r²SCAN gives Al₇P₂As₃Sb₂ (Cm) an average volume per atom of 24 Å3/atom.

SevenNet-l3i5 (machine-learned potential) gives LaZrO₂ (R3̄m) a formation enthalpy of -2.6 eV/atom.

Experimentally, C6H10N4O (P-1) has a volume of 10.34 Å³/atom (123 K, diffraction). HSE06+D3 predicts that C6H10N4O (P-1) has an average volume per atom of 10 Å3/atom.

PBEsol gives LaTlS2 (R-3m) an average electron effective mass of 1.07 mₑ.

PBEsol gives Zr₂MnIr₂RuAl₂ (P4̄m2) an average volume per atom of 15 Å3/atom.

r²SCAN predicts that Cu₆MgGe (Amm2) has a DOS within ~0.4 eV of E_F of 0.274 states/eV per atom and an energy relative to the ordered P4/mmm structure of 4.876 meV/atom.

PET-OMAD-S (machine-learned potential) predicts that BaAgGa₂ (Cmcm) has a bulk elastic modulus of 43 GPa.

PBEsol gives In₂PbFeCl₆ (R3̄) (-0.8% uniaxial strain parallel to [112̄0]) a magnetization M of 0.4 Bohr magnetons per atom.

PBEsol predicts that CoNiSn2 (P21/m) (remark: without LO-TO splitting) has an ω_max(Γ) of 244 1/cm.

LDA gives a sheet of CoCrS2Br2 a magnetization M of 0.5 Bohr magnetons per atom.

r2SCAN+rVV10 predicts that Sc₂In₂GaN₅ (R3̄m) (remark: doubtful) has a m_h* (harmonic average over directions) of 0.667 mₑ.

HSE06 predicts that Fe₂As₂N₃Br₃ (P1) has a computed band gap of 1.0 eV.

SevenNet-0 (machine-learned potential) predicts that HfTa4Fe (C2/m) (remark: doubtful: it relaxed to a cell whose proportions differ from the given one's by over 8%) has an average volume per atom of 18 Å3/atom.

MACE-MPA-0+D3(BJ) (machine-learned potential) gives Ba2CdPBi (Cmc21) a formation enthalpy of -0.8 eV/atom.

PET-OMat-S+D3(BJ) (machine-learned potential) predicts that B₂Al₃AsSb₄ (Cm) has a bulk elastic modulus of 70 GPa.

r²SCAN gives Mg₂NaAlSe₄ (I4̄2m) a formation enthalpy of -1.3 eV/atom.